CaTlSbCl6 [P312, no. 149], Sb_{i}^×, 27-atom supercell, referenced to the pure elements
functional: PBEsol
defect formation energy: 2.16 eV

In3NAsSb(0 1 0) surface [Cm, no. 8], 6.1 Å thick
functional: PBEsol
electron affinity: 4.33 eV

RaCd2P2(11-20) surface [P-3m1, no. 164], 6.6 Å thick
functional: r2SCAN
ionization potential: 3.79 eV

TiSnS3Se, neutral S vacancy (site 4 of 6) in a sheet, 36-atom cell, from the pure elements
functional: LDA
remark: doubtful: it includes the strain energy of another functional's geometry
defect formation energy: 1.77 eV

monoclinic indium germanate
functional: HSE06
theoretical widest gap near the Fermi level: 3.886 eV
theoretical gap between filled and empty levels: 3.886 eV
experiment: band gap 4.43 eV

VCr3 [Cmcm, no. 63]
functional: r2SCAN
density of states within about 0.2 eV of the Fermi level: 0.507 states/eV per atom

Sn2Ge13Si [Cm, no. 8], Sn_{i}^×, 32-atom supercell, referenced to the pure elements
functional: PET-OMat-S (machine-learned potential)
remark: doubtful: a label or description may not fit the structure that was computed
defect formation energy: 3.10 eV

ScSbSe3 [P2_1/m, no. 11], 2D slab, 1 layer thick
functional: HISS
electron affinity: 4.36 eV

Ba2CaO3 [Immm, no. 71]
functional: RS-DDH
theoretical band gap: 4.10 eV

Pt2Si3 [P6_3/mmc, no. 194]
functional: LDA
density of states within about 0.4 eV of the Fermi level: 0.274 states/eV per atom

dinickel boride [Fm-3m, no. 225], Ni_{B}^×, B-rich limit, 24-atom supercell
functional: r2SCAN
defect formation energy: 3.69 eV

ZrPd5Zn4 [P4/mmm]
functional: PBEsol
density of states within about 0.4 eV of the Fermi level: 0.425 states/eV per atom

MgTl2SiSe4 [I-42m], (100) surface, 7.9 Å film
functional: TASK
electron affinity: 4.22 eV

germanium disulfide [Pc, no. 7], B_{Ge} (site 5 of 6), 1 out of 12
functional: HSE06
theoretical widest gap near the Fermi level: 2.571 eV
theoretical gap between filled and empty levels: 0.544 eV
net spin moment of the cell: 1 μB
largest spin moment on one atom: 0.241 μB
experiment: undoped GeS2 (amorphous): optical gap 3.07 eV (298 K, Tauc gap)

Ti2Cr2C3(0 0 1) surface [C2/m, no. 12], 4.8 Å thick
functional: HSE06
theoretical band gap: 0.00 eV

LaCuAuGe2(1 0 0) surface [I-4m2, no. 119], 4.3 Å thick
functional: TM
density of states within about 0.2 eV of the Fermi level: 0.368 states/eV per atom

ZrCu5Al7 [C2, no. 5], Zr_{Al}^× (next to 9 Al, 4 Cu and 1 Zr), 26-site supercell
functional: PBEsol
density of states within about 0.4 eV of the Fermi level: 0.339 states/eV per atom

CaIrP, (100)-oriented slab, ~8 Å thick, indexed on the ordered crystal's axes
functional: HSE06
work function: 3.31 eV

pseudobrookite-type Sc2TiO5(0 0 1) surface, 20.0 Å thick
functional: r2SCAN
surface energy: 1.20 J/m²

LiPbBr3 [P2_1/m, no. 11], Zn_{Li}, 1 out of 6
functional: MACE-MPA-0 (machine-learned potential)
remark: doubtful: it relaxed to a cell whose proportions differ from the given one's by over 8%
substitution energy: 2.06 eV

GaAlBN3 [Cc, no. 9], V_{B}^×, 36-atom supercell, referenced to the pure elements
functional: PET-OMat-S (machine-learned potential)
remark: doubtful: the cell, or its vacuum, may be too small for this result
defect formation energy: 7.25 eV

ScTiCu4Al2 [P4/mmm, no. 123], V_{Sc}^×, 32-atom supercell, referenced to the pure elements
functional: OFR2
remark: doubtful: it includes the strain energy of another functional's geometry
defect formation energy: 2.70 eV

HgPb2Br4(1 1 0) surface [C2/m, no. 12], 8.4 Å thick
functional: HSE06
theoretical band gap: 3.27 eV

Ga2Te5 [I4/m], Ni substituting for Te (4-fold site), 1 in 20
functional: SCAN+rVV10
theoretical widest gap near the Fermi level: 1.065 eV
theoretical gap between filled and empty levels: 1.065 eV
experiment: Ga2Te5 (I4/m): smallest direct gap 1.36 eV (film, optical absorption corrected for scattering)